First-principles data

Calculations on cubic cesium tin bromide (Pm3̄m) with PBEsol yield a shear modulus (VRH average) of 9.78 GPa, a VRH-averaged elastic modulus E of 25.62 GPa, a single-crystal elastic constant C11 of 53.05 GPa, a single-crystal elastic constant C12 of 7.17 GPa and a single-crystal elastic constant C44 of 5.06 GPa.

Calculations on In3GaPSb3 (Pmm2) (+2.25% biaxial strain in the (001) plane, other dimensions held) with MACE-MPA-0 (machine-learned potential) (remark: without LO-TO splitting) yield a highest phonon wavenumber at q = 0 (without LO–TO splitting) of 259 cm^-1.

Calculations on Ti3C2F (P-4m2) (+2.25% shear strain between [100] and [001]) with r2SCAN yield a density of states within about 0.2 eV of the Fermi energy of 0.745 states/eV per atom, a strain energy per atom of 0.979 meV atom⁻¹ and a shear component of the stress tensor of 1.189 GPa.

Calculations on HfSiC₂ (R3m) with PET-OMat-S+D3(BJ) (machine-learned potential) yield an enthalpy of formation of -0.03 eV/atom.

With PBEsol, we obtain for ordered Ga₀.₅Al₀.₅P₀.₃₇₅As₀.₆₂₅ (Pm) (uniaxial strain ∥ [010]: +1.6%, transverse dimensions constant) a conduction-band effective mass of 0.14 m0.

With Tersoff (force field), we obtain for 3C-silicon carbide (F4̄3m) (+2% strain applied along the [001] axis) a strain energy per atom of 4.824 meV atom⁻¹ and a uniaxial tensile stress (negative in compression) of 7.688 GPa.

With WC, we obtain for K2PdC2 (P-3m1) a computed smallest direct gap of 1.352 eV. As measured, K2PdC2 (P-3m1) has a smallest direct gap of 2.55 eV (powder, diffuse reflectance).

With HSE06@PBE, we obtain for ordered ZrGe₀.₅Si₀.₅O₄ (I4̄) (+1.6% strain applied along the [100] axis) a computed smallest direct gap of 6.108 eV.